crystal; symmetry; theory; E_form [eV per atom]; observed
monoclinic Ca₂NbVO₆; P2₁/c, monoclinic; r2SCAN+U; -3.2; -
monoclinic Sr₂ScNbO₆; C2/m, monoclinic; r2SCAN meta-GGA; -3.4; -
tetragonal YAu₂Si₂; I4/mmm, tetragonal; r2SCAN meta-GGA; -0.6; -
trigonal YSc₂N₃; P-3m1, trigonal; r2SCAN meta-GGA; -2.1; -
X1-lanthanum monosilicate; -; r2SCAN meta-GGA; -3.5; -
Ti2SnO6; P-31m; r2SCAN meta-GGA; -2.8; -
tetragonal Sr₂Fe₂OSe₂F₂; I4/mmm, tetragonal; r2SCAN meta-GGA; -2.3; -
monoclinic chromium(III) metaphosphate; Cc, monoclinic; r2SCAN+U; -2.4; -
NdAl3(BO3)4; R32; r2SCAN meta-GGA; -3.1; -
tetragonal Ag₃CuS₂; I4₁/a, tetragonal; r2SCAN meta-GGA; -0.1; -
RbAlO2; Fd-3m; r2SCAN meta-GGA; -2.8; -
monoclinic La₂O₂(SeO₄); C2/c, monoclinic; r2SCAN meta-GGA; -2.6; -
orthorhombic Sm₂SnS₅; Pbam, orthorhombic; r2SCAN meta-GGA; -1.7; -
tetragonal CuInGeS₄; I-4, tetragonal; r2SCAN meta-GGA; -0.5; -
cubic Si₆₄Se; P-43m, cubic; r2SCAN meta-GGA; 0.1; -
In2CrSbO8; Cmmm; r2SCAN+U; -1.7; -
monoclinic FeSbSe; P2₁/c, monoclinic; r2SCAN meta-GGA; -0.1; -
rhombohedral Ba₃YMnS₆; R-3c, rhombohedral; r2SCAN+rVV10; -2.2; -
Sr2CoMoO6; P-1; r2SCAN+U; -2.5; Sr2CoMoO6 (I4/m): formation enthalpy = -2423 kJ/mol (powder, 298.15 K, drop solution calorimetry)
monoclinic Ag₂HgSiTe₃Se; Cm, monoclinic; r2SCAN+rVV10; -0.1; -
cubic Mg₆GeO₈; Fm-3m, cubic; r2SCAN meta-GGA; -2.8; -
perovskite potassium trifluorocuprate(II); I4/mcm, tetragonal; r2SCAN meta-GGA; -2.4; -
rhombohedral Cu₃VTe₃Se; R3m, rhombohedral; r2SCAN meta-GGA; -0.4; -
monoclinic Sr₇W₄O₁₉; C2/m, monoclinic; r2SCAN meta-GGA; -3.0; -
monoclinic TeSe₂O₆; P2₁/c, monoclinic; r2SCAN meta-GGA; -0.8; -
monoclinic Ag₂B₂Se₃S; C2, monoclinic; r2SCAN meta-GGA; -0.2; -
Mg2HgZnS4; I-42m; r2SCAN meta-GGA; -1.1; -
orthorhombic Na₂GdCl₅; Pnma, orthorhombic; r2SCAN meta-GGA; -2.3; -
kesterite copper zinc silicon selenide; -; r2SCAN meta-GGA; -0.5; -
rhombohedral Bi₃Mg₂Sb₃O₁₄; R-3m, rhombohedral; r2SCAN meta-GGA; -1.8; -
rhombohedral Cd₄ZnSe₅; R3m, rhombohedral; r2SCAN+rVV10; -0.7; -
orthorhombic vanadium hemicarbide; Pbcn, orthorhombic; r2SCAN meta-GGA; -0.6; V2C (phase not stated): formation enthalpy = -147.5 kJ/mol (298 K)